Calculations on Ir2NiO5 in Cm, no. 8 with r2SCAN+U yield a ΔEf of -1.05 eV per atom.

Calculations on VRhOF4 in P-1, no. 2 with r2SCAN+U yield a density of 4.78 g/cc and a ΔE vs. competing phases of 25 meV per atom.

Calculations on Ga14Cu6Ni12Sc6Ge in Pm-3, no. 200 with r2SCAN yield a cell volume per atom of 13.7 Å³ per atom.

With r2SCAN+rVV10, we obtain for Ta4Ba2Se3S5 in Pm, no. 6 a shear modulus of elasticity of 28 GPa and an E-modulus of 74 GPa.

As measured, Ga3Zr (I4/mmm) has a volume of 17.21 Å³/atom (diffraction). Calculations on Ga3Zr in I4/mmm, no. 139 (no spin) with r2SCAN yield a cell volume per atom of 17.2 Å³ per atom.

Calculations on HfTi2C2 in R-3m with r2SCAN yield a cell volume per atom of 13.2 Å³ per atom.

With r2SCAN, we obtain for PtNbCuS4 in I-4, no. 82 a cell volume per atom of 22.9 Å³ per atom.

With r2SCAN, we obtain for MgNiPd2 in P4/mmm a shear modulus of elasticity of 51 GPa and an E-modulus of 136 GPa.

In experiments on WMnCa2O6 (P21/c), the ordered moment is 4.91 μB (for Mn, 1.9 K, neutron powder diffraction). With r2SCAN+U, we obtain for WMnCa2O6 in P21/c, no. 14 a maximum local magnetic moment of 4.20 Bohr magnetons, a magnetic polarization J of 0.00 T and an energy by which FM order is favored over the best competing order of -7 meV per magnetic atom.

Calculations on Zn2Al2PN5 in P1 with r2SCAN+rVV10 yield a cell volume per atom of 10.4 Å³ per atom.

Calculations on Co4Si3 in Pnma, no. 62 with r2SCAN yield a ΔEf of -0.37 eV per atom.

With HSE06, we obtain for IrLiK2H6 in Fm-3m, no. 225 a calculated electronic band gap of 3.91 eV.

With HSE06, we obtain for Ba2Fe2O5 in P1 a calculated electronic band gap of 3.07 eV.

In experiments on Al2Te3 (phase not stated), the band gap is 2.5 eV. With r2SCAN+rVV10, we obtain for aluminum telluride in C2/m, no. 12 a calculated electronic band gap of 0.11 eV.

Calculations on MnCuLiSe2 in P3m1, no. 156 with HSE06 yield a calculated electronic band gap of 2.21 eV.

Calculations on In2TeS4 in I4/m, no. 87 with AFQMC on cohesion (against r2SCAN+rVV10) yield an AFQMC correction to the cohesive energy of -0.08 eV per atom.